Computed values

Rh2CaO6 (P-31m) | DFT (PBEsol) | c13: 66.82 GPa | c33: 87.48 GPa | c44: 43.48 GPa | maximum local spin moment: 0.442 Bohr magnetons | Poisson's ratio (Hill): 0.316 | isotropic aggregate VP: 5.552 km s⁻¹
tetragonal TlInTe2 (I4/mcm), at 6 GPa | DFT (PBEsol) (remark: without LO-TO splitting) | ω_max(Γ): 198 1/cm
β-TiAl2O5, under uniaxial strain of +2.4% in the [010] direction, other dimensions fixed | DFT (PBEsol) | static relative permittivity: 15.5
Zn4S2SeTe (P3m1) | BEEF-vdW (remark: doubtful: the gap is so narrow that the bands may be inverted) | hole effective mass (harmonic mean over directions): 0.244 mₑ
PbInTlBr2I2 (Cm) | r²SCAN+rVV10 | electron band mass: 0.49 mₑ
Al2GaScN4 (P3m1) | r2SCAN meta-GGA | volume per atom: 11.7 Å³/atom
Zn3MgS2Se2 (R-3m) | r2SCAN meta-GGA | volume per atom: 17.9 Å³/atom
HfZrTa2Si2 (I4mm) | SCAN | DOS within ~0.2 eV of EF: 0.479 states/eV per atom
w-InN, uniaxial strain ε = -1.5% along [1-100] | r2SCAN meta-GGA (remark: doubtful: the gap is so narrow that the bands may be crossed or inverted) | calculated energy gap: 0.02 eV; vs measured: unstrained InN (P63mc): band gap = 0.7 eV (approximate)
TiHfSi (I4/mmm) | PET-OMat-S (machine-learned potential) | G_Hill: 70.37 GPa | aggregate Young's modulus Y (VRH): 179.6 GPa | energy per atom referenced to the P-62m structure: 3.89 meV atom⁻¹ | Poisson's ratio (Hill): 0.276
α-As2Te3 (C2/m) | r²SCAN+D3(BJ) | lowest zone-center optical phonon frequency (negative if imaginary): 38.25 1/cm
BaMgPd2Zn2 (P-3m1) | r2SCAN meta-GGA | cell parameter a: 4.431 Å | length of lattice vector c: 7.587 Å | mass density: 6.502 g/cm³ | avg. NN distance rNN: 2.777 Å | shortest Pd nearest-neighbour distance: 2.558 Å | largest Pd–ligand distance in the first coordination shell: 2.868 Å
rutile HfO2 (P42/mnm) | DFT (PBEsol) | lowest zone-center optical phonon frequency (negative if imaginary): 96.33 1/cm | Tr(κL)/3 at room temperature: 24.61 W/m·K | κ_lat ⊥ c at room temperature: 20.96 W/m·K | κL along the c axis at room temperature: 31.90 W/m·K | Tr(κL)/3 at room temperature with zero isotopic mass variance: 24.74 W/m·K; vs measured: HfO2 (monoclinic, P21/c): thermal conductivity = 1.14 W/(m K); HfO2 (phase not stated): thermal conductivity = 1.67 W/(m K) (311 K), thermal conductivity = 1.14 W/(m K) (298 to 698 K)
InBa2O3Br (P4/nmm) | HSE06 hybrid DFT | calculated energy gap: 3.26 eV
Nb2TiC2 (Immm) | r2SCAN meta-GGA | mass density: 6.633 g/cm³ | avg. NN distance rNN: 2.158 Å | cell parameter a: 3.140 Å | unit-cell parameter b: 4.395 Å | length of lattice vector c: 9.349 Å | mean Ti-site bond distance (CN = 4): 2.181 Å
HfZrRh2Sb2 (R3m) | DFT (PBEsol) | lowest zone-center optical phonon frequency (negative if imaginary): 97.94 1/cm | ⟨ε∞⟩: 15.97 | isotropically averaged refractive index n(λ → ∞): 3.997
Sr2GeTe2F2 (P-4m2) | DFT (PBEsol) | lowest zone-center optical phonon frequency (negative if imaginary): 36.50 1/cm | ⟨ε∞⟩: 7.040 | isotropically averaged refractive index n(λ → ∞): 2.653
AlInPdBa (R3m) | rev-vdW-DF2 | E_f: -0.50 eV atom⁻¹
NbAu3Se3Te (R3m) | HSE06 hybrid DFT | volume per atom: 29.0 Å³/atom
VZrGe (I4/mmm) | r²SCAN+SOC | DOS within ~0.2 eV of EF: 0.503 states/eV per atom
NaCl-type NaBr | r²SCAN+D3(BJ)-ATM | calculated minimum direct energy gap: 5.061 eV; vs measured: band gap = 7.5 eV (rock-salt, approximate)
D1a Ni4Mo, -3% biaxial strain parallel to (001) | SevenNet-0 (machine-learned potential) | volume per atom: 11.5 Å³/atom; vs measured: unstrained Ni4Mo (I4/m): volume = 11.66 Å³/atom (diffraction)
Ta3NaAg2O9 (P-3m1) | r²SCAN+D3(BJ)-ATM | hole effective mass (harmonic mean over directions): 1.750 mₑ
PdSn (Pnma) | rev-vdW-DF2 | calculated energy gap: 0.00 eV; vs measured: band gap = 0 eV (B31, a metal, no gap)
Al5PSb4 (R3m), at 3 GPa | r2SCAN meta-GGA | cell parameter a: 4.208 Å | length of lattice vector c: 51.65 Å | mass density: 4.106 g/cm³ | avg. NN distance rNN: 2.542 Å | shortest Sb nearest-neighbour distance: 2.603 Å | largest Sb–ligand distance in the first coordination shell: 2.632 Å
CaYAuAg (F-43m) | rev-vdW-DF2 | DOS within ~0.2 eV of EF: 0.686 states/eV per atom | avg. Fermi velocity vF: 5.702 10⁵ m/s
MgCaS2 (Cmcm) | DFT (PBEsol) | lowest zone-center optical phonon frequency (negative if imaginary): 83.47 1/cm | ⟨ε∞⟩: 4.987 | isotropically averaged refractive index n(λ → ∞): 2.233
CuAuZnGeS4 (I-4) | PET-MAD-S 1.6 (machine-learned potential) | volume per atom: 19.8 Å³/atom
AlGaSc2 (Fm-3m) | DFT (PBEsol) (remark: doubtful) | avg. Fermi velocity vF: 3.522 10⁵ m/s
I3F (Cmc21) | PBEsol+D3 | E_f: -0.87 eV atom⁻¹
In2RbCsI4 (C2) | DFT-LDA | volume per atom: 43.5 Å³/atom
Y3B2 (R-3m) | r²SCAN+D3(BJ) | lowest zone-center optical phonon frequency (negative if imaginary): 58.81 1/cm